First-principles data

We ran HSE12 on Ba2PdNiSb2 in #187 (remark: doubtful) and found that its average volume per atom is 29.7 Å³/atom.
When Ag3PS4 in #31 (under +4.5% shear between [001] and [010]) is calculated with GGA-PBEsol, the hole effective mass (harmonic mean over directions) is 0.804 m_0, the energy relative to the unstrained structure is 1.744 meV atom⁻¹ and the shear stress is 0.603 GPa.
We ran GLLB-SC on wurtzite-derived Zn2PN3 (uniaxial strain ε = +2.4% along [100]) and found that its CBM effective mass is 0.33 m_0.
We ran LDA (VWN) on LaPtPO in #129 and found that its average DOS within approximately ±0.2 eV of the Fermi level is 0.351 states/eV per atom.
We ran rev-vdW-DF2 on BiFeO3 in #99 (uniaxial strain ε = +2.4% along [110]) and found that its largest single-site spin moment (m_max) is 3.667 Bohr magnetons, its energy relative to the unstrained structure is 3.944 meV atom⁻¹ and its stress along the uniaxial loading direction (positive for tension) is 4.092 GPa. Experiment gives unstrained BiFeO3 (rhombohedrally distorted perovskite, R3c) an ordered moment of 4.11 μB (single crystal, for Fe).
When ZnGa2Se4 in R3m is calculated with r2SCAN+D3(BJ), the average volume per atom is 23.0 Å³/atom.
When Ti5Ru3 in #229 is calculated with WC, the total magnetic moment per atom is 0.00 μB/atom.
When ScZrTaO6 in #163 is calculated with SevenNet-0 (machine-learned potential), the isotropic shear modulus μ (Hill approximation) is 71.03 GPa, the Hill Young's modulus EH is 184.4 GPa, the C11 is 299.0 GPa, the C12 is 143.6 GPa, the C13 is 103.8 GPa and the C33 is 161.3 GPa.
When WIn2OF5 in #107 (pressure: 6 GPa) is calculated with GGA-PBEsol, the average volume per atom is 14.8 Å³/atom.
When Hf2CrMn3 in #166 (+1.2% isotropic strain within the (10-10) plane) is calculated with PET-OMat-S (machine-learned potential), the energy relative to the unstrained structure is 3.125 meV atom⁻¹ and the mean in-plane stress σ∥ (positive = tensile) is 2.889 GPa.
We ran SevenNet-l3i5+D3(BJ) (machine-learned potential) on ordered InSb0.5As0.5 in #115 (uniaxial strain ε = +0.5% along [110]) and found that its average volume per atom is 31.8 Å³/atom.
We ran MACE-MPA-0 (machine-learned potential) on Sc3Sb2Bi in #194 and found that its minimum optical phonon frequency ω_min at the Γ point (imaginary modes negative) is 41.91 1/cm.
When ordered IrGa0.2Al0.8 in #123 (under +4.5% shear between [110] and [001]) is calculated with rSCAN, the calculated band gap is 0.00 eV.
When K2VBr6 in Fm-3m (spins ferromagnetic) is calculated with GGA-PBEsol, the formation energy is -1.37 eV per atom.
When RuCo4Al5 in #123 is calculated with PET-OMat-S (machine-learned potential) (remark: without LO-TO splitting), the top zone-centre optical mode is 397 1/cm.
We ran r2SCAN meta-GGA on CrAsS2 in #12 and found that its average volume per atom is 19.3 Å³/atom.